Crystal & Symmetry & Case & Theory & Result & lab value \\
\hline
gallium indium oxide (GaInO$_{3}$) & Cm & - & SevenNet-l3i5 (machine-learned potential) & volume 12.5 A^3/atom & GaInO3 (P63/mmc): volume 11.42 Å³/atom (diffraction) \\
Ru & Fm-3m & (001) surface, 5.6 Å film & DFT-PBE & work function Φ 4.90 eV & Ru (P63/mmc): work function 5.44 eV (single crystal, (001) face) \\
Nb-W-Al compound NbWAl$_{6}$ & P4/mmm & - & DFT (r2SCAN) & a-axis length 3.820 Å; unit-cell edge length c 8.395 Å & - \\
B1 ZrC (0 0 1) surface & - & slab thickness = 18.7 Å & DFT-PBEsol & mean nearest-neighbor separation 2.297 Å; film thickness (nucleus to nucleus) 16.33 Å; separation of the closest pair of atoms 2.227 Å & - \\